Computed values

Crystal, Symmetry, Case, Functional, Remark, Result, lab value
SbGa3NAs3, "Pm, #6", -, HSE, without LO-TO splitting, highest phonon wavenumber at q = 0 (without LO–TO splitting) 581 1/cm, -
KAg3ZrSe4, "P-43m, #215", -, r²SCAN, -, ε_s 6.2, -
InGeTe2, "R-3m, #166", -, r²SCAN, -, unit-cell parameter a 4.308 Å; cell parameter along the c axis 21.16 Å; density ρ 6.484 g/cm³; ⟨d_NN⟩ 3.025 Å; shortest Te–X distance (X in the first shell) 3.001 Å; longest Te bond length in the first coordination shell 3.098 Å, -
In5NP4, R3m, -3% uniaxial strain along [0001], GGA-PBEsol, without LO-TO splitting, highest phonon wavenumber at q = 0 (without LO–TO splitting) 505 1/cm, -
CdZn5S5Se, P3m1, -, GGA-PBEsol, doubtful, average high-frequency dielectric constant 6.371; directionally averaged long-wavelength refractive index 2.524, -
SiC (carborundum), "Imm2, #44", 4 GPa, r²SCAN, without LO-TO splitting, highest phonon wavenumber at q = 0 (without LO–TO splitting) 912 1/cm, "SiC (3C (zinc blende), F-43m) at ambient pressure: highest zone-centre phonon = 797.5 cm⁻¹ (292 K, FTIR reflectance)"
NaTaF6 (sodium hexafluorotantalate), "Fm-3m, #225", -, r²SCAN, doubtful, directional harmonic mean hole mass ⟨1/m_h*⟩⁻¹ 5.300 mₑ, -
GeSi2C3, "P3m1, #156", -, GGA-PBEsol, -, ε_s 10.8, -